Computed values

Compound & Symmetry & Case & Method & Remark & Result & experimental value \\
\hline
AlB2-type titanium diboride & P6/mmm & - & LAK & - & volume 9 Å^3/atom & volume 8.55 Å³/atom (diffraction) \\
L12 TiRh3 & - & - & HSE06+D3 & - & volume 13 Å^3/atom & volume 13.96 Å³/atom (diffraction) \\
KNb3O8 (potassium triniobate) & Cmcm & - & r2SCANh & the highest polar mode's & long-wavelength transverse optical (TO) phonon frequency 1013 1/cm & - \\
hexagonal Sc3In & P63/mmc & - & r2SCAN0 & - & lattice parameter a 6.389 Å; c 5.226 Å & a = 6.42, c = 5.18 Å (X-ray diffraction) \\
CsCl-type RuGa & - & - & revTPSS & - & volume 13 Å^3/atom & volume 13.64 Å³/atom (diffraction) \\
CsOs2O6 & Fd-3m & - & r2SCAN+D3 & - & lattice parameter a 10.134 Å & a = 10.149 Å (β-pyrochlore) \\
C14 TiCr2 & P63/mmc & - & rVV10 & - & volume 14 Å^3/atom & volume 14.05 Å³/atom (diffraction) \\
EuF2 & Fm-3m & - & AM05 & - & elastic modulus C33 115 GPa; elastic modulus C44 28.7 GPa; elastic modulus C66 28.7 GPa & C44 29.9 GPa (fluorite, single crystal, 300 K, ultrasonic) \\
monoclinic chlorate of potash & P21/m & - & MS2 & - & volume 18 Å^3/atom & volume 17.05 Å³/atom (diffraction) \\
baryte (barium sulfate) & - & - & MS2 & - & volume 15 Å^3/atom & volume 14.46 Å³/atom (diffraction) \\
HfGeO4 (hafnium germanate) & I41/a & - & vdW-DF3-opt2 & - & elastic modulus C33 336 GPa; elastic modulus C44 80.6 GPa; elastic modulus C66 102 GPa & - \\
RbBa2P5O15 & Pc & - & optB86b-vdW & - & volume 15 Å^3/atom & volume 14.94 Å³/atom (173 K, diffraction) \\
Mg2Si & Fm-3m & - & OFR2 & - & elastic modulus C33 126 GPa; elastic modulus C44 49.2 GPa; elastic modulus C66 49.2 GPa & C44 46.4 GPa (single crystal, 298 K, adiabatic) \\
Sr2Co2O5 & Ima2 & - & MS2 & - & formation energy -1.9 eV per atom & - \\
C15 ScAl2 & - & - & HSE06+D3 & - & volume 17 Å^3/atom & - \\
YbIn3 & Pm-3m & - & r2SCAN+rVV10 & - & longitudinal acoustic velocity (vL) 3.41 km/s; transverse sound velocity 2.01 km/s; characteristic Debye temperature Θ 230 K & - \\
EuBiW2O9 & Pnma & - & r2SCAN meta-GGA & - & cohesive energy per atom 5.89 eV per atom & - \\
tetragonal cerium dicarbide & I4/mmm & - & AM05 & - & volume 14 Å^3/atom & volume 16.21 Å³/atom (diffraction) \\
Nowotny–Juza LiCdP & - & with r2SCAN cell and atomic positions & CAM-B3LYP & - & theoretical minimum direct energy gap 3.77 eV & band gap 1.3 eV (half-Heusler) \\
chalcopyrite cadmium silicon arsenide & - & - & HSEsol & - & volume 23 Å^3/atom & - \\
L12 LuPt3 & Pm-3m & - & PBE0 & - & total magnetic moment per atom 0.1 μB per atom & - \\
Cr2(SO4)3 (chromic sulfate) & R-3 & - & optB86b-vdW & - & lattice parameter a 8.115 Å; c 22.077 Å & a = 8.124, c = 21.944 Å (diffraction) \\
Na2CdGe2Se6 & Cc & - & RPBE & it relaxed far from the starting structure & volume 34 Å^3/atom & volume 27.11 Å³/atom (296 K, diffraction) \\
Li2MoO3(TeO3) & P21/c & - & r2SCAN+rVV10, corrected for spin-orbit coupling & - & theoretical band gap 3.3 eV & - \\